thortveitite-type Lu2Si2O7, +2% biaxial strain in the (001) plane / PBE / volume: 12.9 Å^3/atom [observed: unstrained Lu2Si2O7 (C2/m): volume 12.51 Å³/atom (293 K, diffraction)]